Q: What does r2SCAN+rVV10 give for AgI in P63/mmc?
A: The volume is 28 Å³ per atom.
In experiments on AgI (P6mm), the volume is 34.45 Å³/atom (diffraction).

Task: estimate the DFT (r2SCAN) result for Li$_{7}$Mg$_{4}$N$_{5}$ in R3m, No. 160.
Answer: net magnetic moment 0.0 μB per atom